Calculated properties

At the r²SCANh level, orthorhombic Sr3SiO (space group Imma) (+1% biaxial strain parallel to (100)) shows a calculated minimum direct band gap of 0.767 eV. Experimentally, Sr3SiO (Pnma) has an optical gap of 0.84 eV (from a Tauc plot for a direct gap, at room temperature, by diffuse reflectance, on a pressed powder).

At the PBEsol level, orthorhombic WTiIr2O8 (space group Cmm2) (+1% biaxial strain parallel to (100)) shows a calculated minimum direct band gap of 0.733 eV.

At the HSE06+D3 level, tellurite (tellurium dioxide) shows a calculated minimum direct band gap of 3.448 eV. Experiment gives TeO2 (Pbca) an optical gap of 3.7 eV (optical absorption).

At the HSE06 level, rhombohedral sodium gallate (space group R-3m) shows a calculated minimum direct band gap of 2.856 eV.

At the DD-RSH-CAM level, monoclinic CsKPH5 (space group Cm) shows a calculated minimum direct band gap of 4.676 eV.

According to HSE06+D3, rhombohedral ZrTiSe2H2Br2 (space group R3m) (-2.25% biaxial strain parallel to (0001)) has a calculated minimum direct band gap of 2.236 eV, a strain energy of 12.38 meV/atom and an average in-plane normal stress (+ tensile, − compressive) of -4.963 GPa.

At the HSE06 level, rhombohedral Ga3AlN3P (space group R3m) (-1.5% biaxial strain parallel to (0001)) shows a calculated minimum direct band gap of 0.848 eV, a strain energy of 7.061 meV/atom and an average in-plane normal stress (+ tensile, − compressive) of -5.715 GPa.

According to HSE03, trigonal SrMg5P4 (space group P-3m1) (+0.75% shear deformation between [11-20] and [0001]) has a calculated minimum direct band gap of 2.467 eV.

According to HSE06, rhombohedral Rb2ZrI3Br3 (space group R-3m) (at a pressure of 3 GPa) has a calculated minimum direct band gap of 2.521 eV.

According to mTASK, C4S6 (space group P21/c) (-2% biaxial strain in the (010) plane) has a calculated minimum direct band gap of 2.554 eV.

According to HSE06, rhombohedral Y6WO12 (space group R-3) (+1% axial strain in the [0001] direction) has a calculated minimum direct band gap of 4.732 eV, a strain energy of 0.832 meV/atom and a uniaxial stress (tension positive) of 2.122 GPa.

At the DSH level, tetragonal bismuth antimonate (space group I41/amd) shows a calculated minimum direct band gap of 4.313 eV.

According to HSE12s, BSe (space group R-3m) has a calculated minimum direct band gap of 4.001 eV.

According to r²SCANh, tetragonal CClN (space group I4mm) (at a pressure of 1.5 GPa) has a calculated minimum direct band gap of 6.337 eV.

At the GW (G0W0@PBEsol) level, trigonal ordered MgS0.125Se0.875 (space group P3m1) ((0001)-plane biaxial strain: -4.5%, cell clamped out of plane) shows a calculated minimum direct band gap of 4.320 eV.

According to PBEsol, rhombohedral Cs4CdSc2Cl12 (space group R-3m) has a calculated minimum direct band gap of 3.666 eV.

According to HSE06, tetragonal In2GaN3 (space group P-4m2) has a calculated minimum direct band gap of 1.024 eV.

At the LDA level, monoclinic ordered In0.4Al0.6N (space group C2/m) (+2% biaxial strain parallel to (001)) shows a calculated minimum direct band gap of 1.811 eV.

According to r2SCAN, monoclinic Cd2Hg2Zn4SeS7 (space group Pm) has a calculated minimum direct band gap of 1.103 eV.

According to HSE06, monoclinic Hg3Zn3Se4Te2 (space group Cm) (+0.8% biaxial strain parallel to (100)) has a calculated minimum direct band gap of 0.737 eV, a strain energy of 0.699 meV/atom and an average in-plane normal stress (+ tensile, − compressive) of 0.579 GPa.

According to HSE06, cubic ordered Mg0.25Zn0.75Te (space group P-43m) has a calculated minimum direct band gap of 2.299 eV. Experimentally, Mg0.25Zn0.75Te (alloy, F-43m) has a band gap of 2.4 eV (UV-vis-NIR transmittance).

According to PBE0, orthorhombic In4AlPAs4 (space group Imm2) has a calculated minimum direct band gap of 1.431 eV.

At the LDA level, ZnIn2GeN4 (space group I-42m) shows a calculated minimum direct band gap of 0.566 eV.

According to M11, monoclinic Ba2Ge2AsP3 (space group C2) has a calculated minimum direct band gap of 5.173 eV.

At the r²SCAN0 level, hexagonal lead(II) sulfide (space group P63mc) (+1% biaxial strain parallel to (0001)) shows a calculated minimum direct band gap of 1.566 eV. As measured, unstrained PbS (rocksalt, Fm-3m) has a smallest direct gap of 0.41 eV (300 K, direct).

According to HSE06, orthorhombic SnPb2O4 (space group Pmc21) has a calculated minimum direct band gap of 1.285 eV.

At the evGW@r²SCAN level, LiSbS2 (space group Pnma) (at 3 GPa) shows a calculated minimum direct band gap of 2.908 eV and a median optical transition energy E_med of 5.563 eV.

At the HSE06 level, monoclinic YAlPAs (space group Cm) shows a calculated minimum direct band gap of 0.730 eV and a median optical transition energy E_med of 4.029 eV.

At the PBE0 level, SnCd3SeTe3 (space group R3m) shows a calculated minimum direct band gap of 2.445 eV.

At the evGW0@r²SCAN level, Pb6CdSe7 (space group I4/mmm) shows a calculated minimum direct band gap of 0.960 eV.

At the PBEsol level, trigonal Ac2SeTeCl2 (space group P-3m1) shows a calculated minimum direct band gap of 0.738 eV.

According to HSE06, trigonal RhTeBr (space group P3m1) has a calculated minimum direct band gap of 1.981 eV.